Calculated properties

compound; space group; system; functional; remark; result; lab value
ordered Mg0.25Zn0.75S; C2; -; DFT-r2SCAN; -; calculated band gap E_g 2.45 eV; Mg0.25Zn0.75S (alloy, P63mc): band gap 3.95 eV (film, 300 K, optical transmission)
TaSi; Pnma; -; DFT-r2SCAN; -; "mass density 10.79 g/cc; energy relative to competing phases 319 meV per atom; cohesive energy of the solid 6.57 eV atom⁻¹; DOS at E_F 0.52 per eV per atom"; -
LaCo2Cu3; P6/mmm; -; DFT-r2SCAN; -; "largest atomic magnetic moment 1.70 μ_B; magnetization 0.00 T; abs(P(E_F)) 0.00 %; energy of the lowest non-ferromagnetic order relative to the ferromagnetic state -11 meV per magnetic atom"; -
VCr2C; Cmcm; (131) surface, no spin; DFT-r2SCAN; -; E_vac − E_F 4.32 eV; -
In2Ta2O5; C2/m; -; DFT-r2SCAN; -; "mass density 5.76 g/cc; energy relative to competing phases 334 meV per atom; cohesive energy of the solid 5.95 eV atom⁻¹; DOS at E_F 0.33 per eV per atom"; -
Y6CrGe; Amm2; -; DFT-r2SCAN; -; "largest atomic magnetic moment 3.93 μ_B; magnetization 0.00 T; abs(P(E_F)) 0.00 %; energy of the lowest non-ferromagnetic order relative to the ferromagnetic state -87 meV per magnetic atom"; -
TiNbMn2Ge2; P-62m; -; DFT-r2SCAN; -; "mass density 7.14 g/cc; energy relative to competing phases -1 meV per atom; cohesive energy of the solid 4.73 eV atom⁻¹; DOS at E_F 0.45 per eV per atom"; -
V3MoC4; P6_3/mmc; -; DFT-r2SCAN; the magnetic order is undecided; total magnetic moment per atom 0.05 μ_B/atom; -